Calculated properties

With r²SCAN, we obtain for a random zinc-blende Ga0.667In0.333As alloy a lattice parameter a of 5.813 angstrom, an average As-Ga bond length, d_avg of 2.470 angstrom and an average As-In bond length, d_avg of 2.618 angstrom.
With PBEsol, we obtain for wurtzite-type AlN with zinc substituted on 16.7% and silicon on 16.7% of the cation sites ((0001) film at -3% biaxial strain, one quasi-random Al32Zn8Si8N48 cell) (remark: not checked against measurements) a lattice parameter a of 3.012 angstrom and a cell length c of 5.091 angstrom.
Calculations on Pca2_1 ZrO2:(Al,Ti) with 12.5% Al and 6.25% Ti on the cation sublattice and 3.12% charge-compensating V_O on the O sublattice (stress-free, one quasi-random Zr26Al4Ti2O62 cell) with PBEsol (remark: not checked against measurements) yield a lattice parameter a of 5.241 angstrom, a b-axis length of 4.987 angstrom and a cell length c of 5.061 angstrom.
With r²SCAN+rVV10, we obtain for wurtzite AlN with Mg on 16.7% of the cation sites and Zr on 16.7% of the cation sites ((0001) film at +1% biaxial strain, one quasi-random Al32Mg8Zr8N48 cell) (remark: not checked against measurements) a lattice parameter a of 3.275 angstrom and a cell length c of 4.984 angstrom.
Calculations on Sr-substituted polar orthorhombic HfO2 with Sr on 6.25% of cation sites and 3.12% of the O sites vacant to compensate it ((001) film at 0% biaxial strain, one quasi-random Hf30Sr2O62 cell) with LDA (remark: not checked against measurements) yield a lattice parameter a of 5.206 angstrom, a b-axis length of 4.981 angstrom and a cell length c of 5.046 angstrom.
With PBEsol, we obtain for cubic zinc-blende AlN with 4.17% of the cations substituted by Dy (stress-free, one quasi-random Al46Dy2N48 cell) (remark: not checked against measurements) a lattice parameter a of 4.412 angstrom.
Calculations on HfO2 (P21/c) (baddeleyite structure, axes a < b < c, β = 100°) with RPBE yield a lattice parameter a of 5.199 angstrom, a b-axis length of 5.238 angstrom, a cell length c of 5.393 angstrom and a crystallographic angle β of 99.74 deg.
Calculations on GaN (wurtzite), In content 33.3% of cation sites ((0001) film at -3% biaxial strain, one quasi-random Ga32In16N48 cell) with PBEsol (remark: not checked against measurements) yield a lattice parameter a of 3.200 angstrom and a cell length c of 5.456 angstrom.
Calculations on AlN in the NaCl (B1) structure containing 16.7% zinc and 16.7% hafnium on the metal sites (stress-free, one quasi-random Al32Zn8Hf8N48 cell) with r²SCAN+rVV10 (remark: not checked against measurements) yield a lattice parameter a of 4.198 angstrom.
With r²SCAN+rVV10, we obtain for rutile-phase TiO2 containing 2 Ga in place of Ti and 1 vacant O site per 8 formula units (lowest arrangement found, (110) film clamped to the lattice of IrO2, space group P1, the ideal rutile cell's axes a ≤ b) (remark: not checked against measurements; for one orientation of the dopants) a lattice parameter a of 4.463 angstrom, a cell length b of 4.488 angstrom, a unit-cell dimension c of 3.161 angstrom, a volume per formula unit of 31.64 Å³ and a largest deviation of α, β or γ from 90° of 1.9 deg.
With PBEsol, we obtain for perovskite SrTiO3 with 1 N for O and 1 F for O in 8 formula units (lowest arrangement found, stress-free, space group P1, pseudocubic axes a ≤ b ≤ c) (remark: not checked against measurements; its symmetry isn't settled) a lattice parameter a of 3.875 angstrom, a cell length b of 3.876 angstrom, a unit-cell dimension c of 3.953 angstrom, a volume per formula unit of 59.37 Å³, an average M–X–M angle between connected octahedra of 169.8 deg and a largest deviation of α, β or γ from 90° of 0.1 deg.
With PBEsol, we obtain for full-Heusler LiIrGa2 a lattice parameter a of 6.0137 angstrom. Experiment gives it a = 6.004 Å (diffraction).